DFT results

compound; symmetry; system; experiment; method; remark; result
MoSe6Te2W3; -; two-dimensional crystal; -; GGA-PBEsol; -; "lattice constant a 6.652 Å; lattice constant b 11.50 Å; mean distance to the nearest neighbour 2.551 Å; height between the outermost atoms 3.566 Å; shortest distance from W to its first shell of neighbours 2.519 Å; longest distance from W to its first shell of neighbours 2.713 Å"
GaInN4Sc2; R3m, rhombohedral; -1.5% equibiaxial strain in (0001); -; GGA-PBE; -; "lattice constant a 3.385 Å; lattice constant c 33.88 Å; density 4.898 g/cm³; mean distance to the nearest neighbour 2.051 Å; shortest distance from Ga to its first shell of neighbours 1.948 Å; longest distance from Ga to its first shell of neighbours 2.050 Å"
Al2NP; P-4m2, tetragonal; 2 GPa; -; GGA-PBE; -; "lattice constant a 3.484 Å; lattice constant c 4.887 Å; density 2.770 g/cm³; mean distance to the nearest neighbour 2.063 Å; mean distance from the Al site to its 4 nearest neighbours 2.139 Å"
Hf3Ta2Se8Te2; P3m1; at 2 GPa; -; r2SCAN+D3(BJ); -; "lattice constant a 3.637 Å; lattice constant c 30.83 Å; density 8.391 g/cm³; mean distance to the nearest neighbour 2.648 Å; shortest distance from Ta to its first shell of neighbours 2.614 Å; longest distance from Ta to its first shell of neighbours 2.615 Å"
Gd3B2O6F3; C2/c; -; a = 12.534, b = 6.237, c = 8.36 Å (powder X-ray diffraction, on the paper's own axes); PBE+U; -; "lattice constant a 12.91 Å; lattice constant b 6.264 Å; lattice constant c 8.327 Å; β of the conventional cell 97.40 °"
CoPt3Al6; P3m1; +0.8% biaxial strain in the (0001) plane; -; GGA-PBEsol; -; "lattice constant a 4.172 Å; lattice constant c 10.21 Å; density 8.694 g/cm³; mean distance to the nearest neighbour 2.481 Å; shortest distance from Co to its first shell of neighbours 2.391 Å; longest distance from Co to its first shell of neighbours 2.860 Å"
GeSi3C3Sn; P3m1; at 4 GPa; -; rev-vdW-DF2; -; "lattice constant a 3.184 Å; lattice constant c 25.08 Å; density 4.701 g/cm³; mean distance to the nearest neighbour 1.987 Å; shortest distance from Sn to its first shell of neighbours 2.041 Å; longest distance from Sn to its first shell of neighbours 2.245 Å"
IMgPZn; P3m1, trigonal; -; -; GGA-PBEsol; -; "lattice constant a 4.275 Å; lattice constant c 7.027 Å; density 3.697 g/cm³; mean distance to the nearest neighbour 2.442 Å; shortest distance from Zn to its first shell of neighbours 2.223 Å; longest distance from Zn to its first shell of neighbours 2.223 Å"
graphite (C); P63/mmc, hexagonal; +1% equibiaxial strain in (0001); "unstrained C (graphite, P63/mmc): a = 2.456, c = 6.706 Å; unstrained C (hexagonal diamond, P63/mmc): density = 3.51 g/cm³ (theoretical density)"; r2SCAN+rVV10; -; "lattice constant a 2.482 Å; lattice constant c 6.687 Å; density 2.236 g/cm³; mean distance to the nearest neighbour 1.433 Å; shortest distance from C to its first shell of neighbours 1.433 Å; longest distance from C to its first shell of neighbours 1.433 Å"
Bi2FeO6Ru; R3, rhombohedral; -; -; GGA-PBE; not the ground state; "lattice constant a 5.663 Å; lattice constant c 13.86 Å; density 8.683 g/cm³; mean distance to the nearest neighbour 2.085 Å; shortest distance from Fe to its first shell of neighbours 1.980 Å; longest distance from Fe to its first shell of neighbours 2.185 Å"
CGeSn2; Pmn21, orthorhombic; 2 GPa; -; GGA-PBEsol; -; "lattice constant a 3.849 Å; lattice constant b 7.943 Å; lattice constant c 5.456 Å; density 6.412 g/cm³; mean distance to the nearest neighbour 2.284 Å; shortest distance from Ge to its first shell of neighbours 2.558 Å"
Al2CoIr; P4/mmm, tetragonal; -; -; GGA-PBEsol; -; "lattice constant a 2.922 Å; lattice constant c 5.792 Å; density 10.25 g/cm³; mean distance to the nearest neighbour 2.499 Å; shortest distance from Co to its first shell of neighbours 2.473 Å; longest distance from Co to its first shell of neighbours 2.473 Å"
Mn2O6TiZr; R3, rhombohedral; +2.4% equibiaxial strain in (0001); -; GGA-PBEsol; not the ground state; "lattice constant a 5.394 Å; lattice constant c 13.74 Å; density 4.965 g/cm³; mean distance to the nearest neighbour 2.017 Å; shortest distance from Ti to its first shell of neighbours 1.925 Å; longest distance from Ti to its first shell of neighbours 2.071 Å"
BV; Fm-3m, cubic; -; BV (orthorhombic, Cmcm): density = 5.6 g/cm³ (theoretical density); LDA; -; "lattice constant a 4.211 Å; density 5.494 g/cm³; mean distance to the nearest neighbour 2.105 Å; shortest distance from B to its first shell of neighbours 2.105 Å; longest distance from B to its first shell of neighbours 2.105 Å"
Se8TaTiZr2; C2/m, monoclinic; -; -; PBE+D3(BJ); -; "lattice constant a 24.85 Å; lattice constant b 3.597 Å; lattice constant c 6.232 Å; density 6.424 g/cm³; mean distance to the nearest neighbour 2.626 Å; β of the conventional cell 104.5 °"
CoNi3Si8; Pmmm; +2% biaxial strain in the (001) plane; -; GGA-PBE; -; "lattice constant a 3.906 Å; lattice constant b 5.508 Å; lattice constant c 7.547 Å; density 4.700 g/cm³; mean distance to the nearest neighbour 2.340 Å; shortest distance from Co to its first shell of neighbours 2.321 Å"